{"compound": "Sc2Ru3Pt", "space_group": "R-3m", "method": "SevenNet-0 (machine-learned potential)", "formation energy [eV per atom]": -0.58}
{"compound": "CdZn3O4", "space_group": "R3m", "method": "DFT (LDA)", "remark": "doubtful: it includes the strain energy of another functional's geometry", "formation energy [eV per atom]": -1.54}
{"compound": "ordered RbVBr1.5Cl1.5", "space_group": "Pm", "method": "MACE-MPA-0 (machine-learned potential)", "remark": "not the ground state", "formation energy [eV per atom]": -1.49}
{"compound": "Ge2Sn", "space_group": "P4/nmm", "method": "DFT-HSE06", "remark": "doubtful: it includes the strain energy of another functional's geometry", "formation energy [eV per atom]": 0.37}
{"compound": "Ta2NbSi2", "space_group": "P4/mbm", "method": "DFT-HSE06", "formation energy [eV per atom]": -0.69}
{"compound": "VCo2Zn", "space_group": "P4/mmm", "method": "PET-OMat-S (machine-learned potential)", "formation energy [eV per atom]": -0.15}
{"compound": "ZnP", "space_group": "P-1", "method": "DFT-r2SCAN", "formation energy [eV per atom]": -0.21}
{"compound": "TiAuZn2", "space_group": "P4/mmm", "method": "DFT-PBEsol", "formation energy [eV per atom]": -0.25}
{"compound": "Ni2AgCuIn2", "space_group": "P3m1", "method": "DFT-r2SCAN", "formation energy [eV per atom]": 0.04}
{"compound": "V7Ru", "space_group": "Im-3m", "method": "DFT-HSE06", "remark": "doubtful: it includes the strain energy of another functional's geometry", "formation energy [eV per atom]": -0.22}
{"compound": "gamma titanium aluminide", "method": "DFT-r2SCAN", "formation energy [eV per atom]": -0.45, "observed": "formation enthalpy -72.7 kJ/mol"}
{"compound": "ordered SnSi1.5Ge0.5C2", "space_group": "R3m", "method": "DFT-r2SCAN", "formation energy [eV per atom]": 0.43}
{"compound": "PbCrF6", "space_group": "R-3", "method": "vdW-DF-C09", "remark": "doubtful: it includes the strain energy of another functional's geometry", "formation energy [eV per atom]": -2.53}
{"compound": "Rb2HfCl4Br2", "space_group": "I4/m", "method": "DFT-HSE06", "remark": "doubtful: it includes the strain energy of another functional's geometry", "formation energy [eV per atom]": -2.03}
{"compound": "BiVO4", "space_group": "C2/m", "method": "DFT-HSE06", "formation energy [eV per atom]": -1.93}
{"compound": "AgZn2AlSe2S2", "space_group": "Fmm2", "method": "r²SCAN+D3(BJ)", "formation energy [eV per atom]": -0.87}
{"compound": "HfCu3S4", "space_group": "I-42m", "method": "DFT-r2SCAN", "formation energy [eV per atom]": -0.79}
{"compound": "Sc2C", "space_group": "P63/mmc", "method": "DFT-r2SCAN", "formation energy [eV per atom]": -0.59}
{"compound": "Sr2BiBr2", "space_group": "I4/mmm", "method": "DFT-PBEsol", "formation energy [eV per atom]": -1.45}
{"compound": "Nb3TiC2Sn2", "space_group": "P3m1", "method": "DFT-PBEsol", "formation energy [eV per atom]": -0.61}
{"compound": "ordered Mg0.2Zn0.8Te", "space_group": "I-4", "method": "DFT (LDA)", "remark": "doubtful: it includes the strain energy of another functional's geometry", "formation energy [eV per atom]": -0.47}
{"compound": "KGaH2", "space_group": "Cmcm", "method": "DFT-PBEsol", "formation energy [eV per atom]": -0.25}
{"compound": "NbWSbP", "space_group": "Imm2", "method": "DFT-HSE06", "formation energy [eV per atom]": -0.28}
{"compound": "MgYPdAg", "space_group": "F-43m", "method": "WC", "remark": "doubtful: it includes the strain energy of another functional's geometry", "formation energy [eV per atom]": -0.56}
{"compound": "Mg3Hf2Zr4In3", "space_group": "P-1", "method": "vdW-DF3-opt1", "remark": "doubtful: it includes the strain energy of another functional's geometry", "formation energy [eV per atom]": -0.17}
{"compound": "SrCuGe2", "space_group": "R-3m", "method": "r²SCAN+rVV10", "remark": "doubtful: it includes the strain energy of another functional's geometry", "formation energy [eV per atom]": -0.37}
{"compound": "MoAg", "space_group": "P2_1/m", "method": "DFT-HSE06", "remark": "doubtful: it includes the strain energy of another functional's geometry", "formation energy [eV per atom]": 0.50}
{"compound": "Cd2HgSe3", "space_group": "Cc", "method": "GAM", "formation energy [eV per atom]": -0.38}
{"compound": "TiMoS3Se", "space_group": "P3m1", "method": "r²SCAN+rVV10", "remark": "doubtful: it includes the strain energy of another functional's geometry", "formation energy [eV per atom]": -1.15}
{"compound": "SrCu2", "space_group": "I41/amd", "method": "vdW-DF-C09", "formation energy [eV per atom]": -0.01}
{"compound": "Te3SeO8", "space_group": "Pm", "method": "r²SCAN+D3(BJ)", "formation energy [eV per atom]": -0.97}
{"compound": "PtCoSi", "space_group": "F-43m", "method": "SCAN", "formation energy [eV per atom]": -0.65}